We ran EAM (force field) on PdNi2 [P-3m1] and found that its C$_{44}$ is 46.98 GPa.
We ran PET-OMat-S (machine-learned potential) on Ga5AlN6 [R3] and found that its C$_{44}$ is 100.8 GPa, its Hill-averaged Poisson ratio is 0.226 and its hardness (Vickers, empirical estimate) is 17.34 GPa.
We ran SevenNet-0 (machine-learned potential) on MgGaAl14 [R-3m] (remark: doubtful: it relaxed to a cell whose proportions differ from the given one's by over 8%) and found that its C$_{44}$ is 11.19 GPa, its maximum phonon frequency at Γ (simulation cell) is 245.2 cm-1 and its ΔE$_{mix}$ vs. R$\bar{3}$m MgAl$_{7}$ and R$\bar{3}$m GaAl$_{7}$ is 0.304 meV/atom.
We ran PET-OMAD-S (machine-learned potential) on C1 Hf3 N2 [P6$_{3}$22, #182] and found that its C$_{44}$ is 120.6 GPa, its Hill-averaged Poisson ratio is 0.239, its polycrystalline P-wave velocity is 5.546 km s⁻¹, its transverse acoustic velocity v$_{T}$ in polycrystalline form is 3.246 km s⁻¹ and its Debye temperature from elastic constants is 472.2 K.
We ran MACE-MPA-0 (machine-learned potential) on Au$_{2}$CuSn$_{3}$ intermetallic [P$\bar{6}$m2, #187] and found that its C$_{44}$ is 20.00 GPa, its Hill-averaged Poisson ratio is 0.391, its polycrystalline P-wave velocity is 3.033 km s⁻¹, its transverse acoustic velocity v$_{T}$ in polycrystalline form is 1.285 km s⁻¹ and its Debye temperature from elastic constants is 153.5 K.
When Fe<sub>2</sub>BiTiO<sub>6</sub> [R3] is calculated with SevenNet-l3i5 (machine-learned potential) (remark: not the ground state), the C$_{44}$ is 16.94 GPa, the maximum phonon frequency at Γ (simulation cell) is 579.6 cm-1, the Hill-averaged Poisson ratio is 0.390, the polycrystalline P-wave velocity is 5.215 km s⁻¹, the transverse acoustic velocity v$_{T}$ in polycrystalline form is 2.213 km s⁻¹ and the Debye temperature from elastic constants is 323.6 K.
When barium iron cobalt arsenide (BaFeCoAs$_{2}$) [I$\bar{4}$m2, #119] is calculated with MACE-MPA-0 (machine-learned potential), the C$_{44}$ is 40.67 GPa, the Hill-averaged Poisson ratio is 0.328, the polycrystalline P-wave velocity is 4.434 km s⁻¹, the transverse acoustic velocity v$_{T}$ in polycrystalline form is 2.242 km s⁻¹ and the Debye temperature from elastic constants is 276.7 K.
We ran EAM (force field) on Fe$_{3}$Ni$_{2}$ intermetallic [R$\bar{3}$m, #166] and found that its C$_{44}$ is 45.98 GPa.
When RuNiAl$_{2}$ intermetallic [P4/mmm, #123] is calculated with SevenNet-l3i5 (machine-learned potential), the C$_{44}$ is 32.24 GPa.
We ran MACE-MPA-0 (machine-learned potential) on Fe$_{5}$Rh$_{4}$Co intermetallic [P4/m, #83] and found that its C$_{44}$ is 115.1 GPa and its Hill-averaged Poisson ratio is 0.343.
We ran SevenNet-l3i5 (machine-learned potential) on Ga2 In2 P3 Sb1 [R3m, #160] (remark: doubtful: the cell is unstable against strain in DFT) and found that its C$_{44}$ is 26.99 GPa, its Hill-averaged Poisson ratio is 0.266, its hardness (Vickers, empirical estimate) is 4.702 GPa, its polycrystalline P-wave velocity is 4.554 km s⁻¹, its transverse acoustic velocity v$_{T}$ in polycrystalline form is 2.572 km s⁻¹ and its Debye temperature from elastic constants is 288.4 K.
When Cl1 I1 Ni1 [R3m, #160] is calculated with DFT (LDA), the C$_{44}$ is 7.25 GPa and the maximum site-projected spin moment is 1.176 μB.
We ran optB88-vdW on S2 Sb2 Sn1 Te2 [R3m, #160] and found that its C$_{44}$ is 20.41 GPa and its Hill-averaged Poisson ratio is 0.266.
We ran SevenNet-0 (machine-learned potential) on yttrium aluminum indium nitride (Y$_{3}$AlIn$_{2}$N$_{6}$) [P3m1, #156] and found that its C$_{44}$ is 34.80 GPa, its maximum phonon frequency at Γ (simulation cell) is 681.1 cm-1 and its ΔE$_{mix}$ vs. P3m1 YAlN$_{2}$ and P3m1 YInN$_{2}$ is 10.81 meV/atom.
We ran PET-OMat-S (machine-learned potential) on TiMo2WFe8 [P3m1] and found that its C$_{44}$ is 77.40 GPa, its maximum phonon frequency at Γ (simulation cell) is 369.2 cm-1 and its ΔE$_{mix}$ vs. P3m1 TiMo$_{3}$Fe$_{8}$ and P3m1 TiW$_{3}$Fe$_{8}$ is -1.663 meV/atom.
When Fe2CoPt3Ni2 [R3m] is calculated with EAM (force field), the C$_{44}$ is 50.74 GPa and the maximum phonon frequency at Γ (simulation cell) is 286.3 cm-1.
When Co (cobalt) [Fm$\bar{3}$m, #225] is calculated with DFT-PBEsol, the C$_{44}$ is 160.3 GPa, the maximum site-projected spin moment is 1.659 μB, the Hill-averaged Poisson ratio is 0.296, the polycrystalline P-wave velocity is 6.422 km s⁻¹, the transverse acoustic velocity v$_{T}$ in polycrystalline form is 3.458 km s⁻¹ and the Debye temperature from elastic constants is 525.0 K. In experiments on it, the C44 is 92 GPa (298 K), the Poisson's ratio is 0.337 (β (fcc), 298 K) and the Debye temperature is 410 K (cubic). In experiments on Co (P63/mmc), the transverse speed of sound is 3.04 km/s. In experiments on Co (cubic close-packed (fcc), nanocrystalline, Fm-3m), the ordered moment is 1.8 μB (film, 21.6 nm, for Co, 300 K, SQUID magnetometry). In experiments on Co (hcp, P63/mmc), the longitudinal speed of sound is 5730 m/s (293 K).
When Al1 As1 Bi1 In1 [R3m, #160] is calculated with DFT-PBE, the C$_{44}$ is 20.06 GPa, the Hill-averaged Poisson ratio is 0.274, the polycrystalline P-wave velocity is 3.598 km s⁻¹, the transverse acoustic velocity v$_{T}$ in polycrystalline form is 2.008 km s⁻¹ and the Debye temperature from elastic constants is 211.2 K.
We ran EAM (force field) on Fe4Ni [I4/m] and found that its C$_{44}$ is 112.0 GPa.
We ran PET-OMat-S (machine-learned potential) on Fe$_{2}$Co$_{3}$Ga intermetallic [P4/mmm, #123] and found that its C$_{44}$ is 118.4 GPa.
We ran DFT-PBEsol on lithium iron nitride (LiFeN) [P6$_{3}$mc, #186] and found that its C$_{44}$ is 24.39 GPa, its Hill-averaged Poisson ratio is 0.311, its polycrystalline P-wave velocity is 6.460 km s⁻¹, its transverse acoustic velocity v$_{T}$ in polycrystalline form is 3.385 km s⁻¹ and its Debye temperature from elastic constants is 515.4 K.
We ran MACE-MPA-0+D3(BJ) (machine-learned potential) on Hf3 I4 P4 Zr1 [P3m1, #156] and found that its C$_{44}$ is 2.62 GPa, its maximum phonon frequency at Γ (simulation cell) is 308.8 cm-1, its ΔE$_{mix}$ vs. P3m1 ZrPI and P3m1 HfPI is -4.563 meV/atom and its Hill-averaged Poisson ratio is 0.297.
When Co$_{2}$Ag intermetallic [I4/mmm, #139] is calculated with EAM (force field), the C$_{44}$ is 78.12 GPa, the Hill-averaged Poisson ratio is 0.348, the polycrystalline P-wave velocity is 4.849 km s⁻¹, the transverse acoustic velocity v$_{T}$ in polycrystalline form is 2.340 km s⁻¹ and the Debye temperature from elastic constants is 330.2 K.
We ran MACE-MPA-0 (machine-learned potential) on Mg4SnSi3N8 [P3m1] and found that its C$_{44}$ is 43.55 GPa, its maximum phonon frequency at Γ (simulation cell) is 959.5 cm-1, its ΔE$_{mix}$ vs. P3m1 MgSiN$_{2}$ and P3m1 MgSnN$_{2}$ is -17.38 meV/atom, its Hill-averaged Poisson ratio is 0.337, its polycrystalline P-wave velocity is 7.324 km s⁻¹ and its transverse acoustic velocity v$_{T}$ in polycrystalline form is 3.633 km s⁻¹.